crystal	symmetry	theory	remark	compression modulus [GPa]	measured
In5AlN5As	P3m1	PET-OMAD-S (machine-learned potential)	-	113	-
W2RuIr	I4/mmm	SevenNet-l3i5 (machine-learned potential)	-	320	-
TbNbSi	P4/nmm	PET-OMat-S (machine-learned potential)	-	93	-
LaCu4In	F-43m	vdW-DF3-opt1	-	106	-
CsRbTe	F-43m	PET-MAD-S 1.6 (machine-learned potential)	-	12	-
Ba2Mg3Zn	R-3m	DFT-PBEsol	-	25	-
ScRuCoP2	I-4m2	DFT-PBEsol	-	199	-
ZrNbAlC	P63mc	DFT-PBEsol	-	160	-
ordered ZnSn0.5Si0.5Sb1.5P0.5	P1	DFT-PBEsol	-	57	-
Rb2SrMgBi2	P-4m2	DFT-PBEsol	-	18	-
Cd2PbSSeTe	I4mm	PET-MAD-S 1.6 (machine-learned potential)	-	47	-
IrNiSi2	Pmm2	PET-OMat-S (machine-learned potential)	-	201	-
La4Zr4Bi3Pb	I4mm	DFT-PBEsol	-	71	-
LiCuIn2Se4	I-42m	PBE0-1/3	-	47	-
PdNi2Ga	P4/mmm	DFT-PBEsol	-	198	-
YCd2AsO6	R3	SevenNet-0 (machine-learned potential)	-	139	-
MgSnN2	I-42d	PET-OMat-S (machine-learned potential)	-	118	-
FeCoSnSi3	C2	DFT-PBEsol	-	171	-
Sc3ZrO	Pm-3m	DFT-PBEsol	-	97	-
GaAl2P3	C222	PET-OMAD-S (machine-learned potential)	-	81	-
HfGeO4 (hafnium germanate)	I-4m2	PET-MAD-S 1.6 (machine-learned potential)	-	195	HfGeO4 (I41/a): bulk modulus 242 GPa (high-pressure angle-dispersive powder X-ray diffraction)
MgTaCo2	P4/mmm	MACE-MPA-0 (machine-learned potential)	-	123	-
ordered Ga0.75Al0.25Sb0.25As0.75	Pmm2	GFN1-xTB (tight binding)	-	59	-
ordered Ga0.2Al0.8As0.8P0.2	I-4m2	GFN1-xTB (tight binding)	-	65	-
SrCuSn	P63/mmc	PET-OMAD-S (machine-learned potential)	-	42	-
Li3LuSc2Te6	P-31m	DFT-PBEsol	-	38	-
ScZrSnC	P-3m1	PET-OMat-S (machine-learned potential)	-	103	-
ordered Mg0.5Cd0.5ZnZr	Imma	SevenNet-l3i5 (machine-learned potential)	doubtful: it relaxed to a cell whose proportions differ from the given one's by over 8%	64	-
CaNb2Ru3	P4/mmm	DFT-PBEsol	-	146	-
ordered Cd0.25Hg0.5Zn0.25Te	Pm	PET-OMAD-S+D3(BJ) (machine-learned potential)	-	47	-
YZrP2	P4/mmm	DFT-PBEsol	-	118	-
La3Au3Sb2AsH3	R3	DFT-PBEsol	-	83	-